formula	space group	case	experiment	functional	calculated smallest direct gap [eV]
6H-SiC	P63mc, #186	initialized in the P63mc phase	SiC (3C, F-43m): smallest direct gap 5.8 eV (X5v-X1c critical point transition, assigned with band calculation, reflectivity)	GW (G₀W₀@r²SCAN)	4.299
tetragonal Zn4SSe2Te	P-4m2, #115	-	-	hybrid DFT (HSE06)	2.231
HfSn2SSe5	P3m1	+1.5% uniaxial strain along [1-100], other dimensions held	-	B1WC	1.834
monoclinic Ca4GeTe2S3	C2, #5	-	-	hybrid DFT (HSE06)	2.670
rhombohedral ZnIn2Se4	R3m, #160	under biaxial strain of +3% in the (0001) plane	unstrained ZnIn2Se4 (alloy, I-42m): smallest direct gap 1.82 eV	revPBE0	1.329
MgHg2Te3	Cc	-	-	DFT (r2SCAN)	0.632
orthorhombic SiSe2	C2221, #20	-	-	AM05	1.980
Ge2H6Zn	P21/c	-	-	MS0	3.224
Cu4Zr2Te5S	Cm	+3% biaxial strain in the (001) plane	-	GW (G₀W₀@r²SCAN)	0.909
Ca2CdPSb	Cmc21	-0.5% uniaxial strain along [100]	-	vdW-DF3-opt2	0.695
kesterite Cu2ZnSiS4	I-4	-	Cu2ZnSiS4 (wurtz-stannite, Pmn21): smallest direct gap 3.39 eV (single crystal, E perpendicular to c, extrapolated to 0 K, piezoreflectance)	DD-RSH-CAM	3.479
monoclinic Mg2Hf2SnO8	C2/m, #12	-	-	evGW0@r²SCAN	6.162